gallium arsenide | GW (G0W0 from PBE) | calculated lowest direct band-gap energy E_dir 0.574 eV [expt.: band gap = 1.42 eV (cubic, direct)]
vacancy-ordered double perovskite cesium hexachloroplumbate(IV), uniaxially strained by +2.25% along [111] | HSE06@PBE | calculated lowest direct band-gap energy E_dir 2.559 eV
CaTiO2Cl2 (Pmm2, #25) | GW (G0W0 from PBE) | calculated lowest direct band-gap energy E_dir 4.322 eV
MgZnTe2 (P3m1), -1.2% biaxial strain in the (0001) plane | HSE06@PBE | calculated lowest direct band-gap energy E_dir 2.329 eV
SnGeO3 (C2/m, #12), +1.5% (001) biaxial strain | r2SCAN+rVV10 | calculated lowest direct band-gap energy E_dir 1.256 eV
Ba2PdH6 (Cmce, #64) | HSE06@PBE | calculated lowest direct band-gap energy E_dir 2.251 eV
Ca2ZrTiO6 (Amm2, #38) | PBE | calculated lowest direct band-gap energy E_dir 3.406 eV
InAlSb2 (R3m, #160), uniaxially strained by -2% along [0001] | PBE | calculated lowest direct band-gap energy E_dir 0.333 eV
Zn3InAlO6 (R3m), -1% uniaxial strain along [0001] | HSE06+D3(BJ) | calculated lowest direct band-gap energy E_dir 3.145 eV
HfZr2TiO8 (P-42m) | PBE | calculated lowest direct band-gap energy E_dir 3.445 eV
CsI (Fm-3m) | PBE+D3(BJ) | calculated lowest direct band-gap energy E_dir 3.978 eV [expt.: CsI (B2 (CsCl type), Pm-3m): band gap = 6.4 eV (at zero pressure)]
WMoS2Se2 (Cm, #8), under +2.4% shear between [010] and [001] | LDA | calculated lowest direct band-gap energy E_dir 1.364 eV [expt.: WMoS2Se2 (alloy, P63/mmc): optical gap = 1.74 eV (nanostructure, UV-Vis absorbance)]
Na2LiF3 (P-3m1, #164), -2% (0001) biaxial strain | GW (G0W0 from PBE) | calculated lowest direct band-gap energy E_dir 10.99 eV
KBiHf2O6 (Pmm2, #25), uniaxially strained by +3% along [010] | PW91 | calculated lowest direct band-gap energy E_dir 3.320 eV
Cs2BaPbBr6 (P4/mmm, #123), at the lattice parameters of Cs2BaPbI6 | HSE06@PBE | calculated lowest direct band-gap energy E_dir 3.342 eV
Cd3SeTe2 (P3m1, #156), 1.5 GPa | LDA | calculated lowest direct band-gap energy E_dir 0.222 eV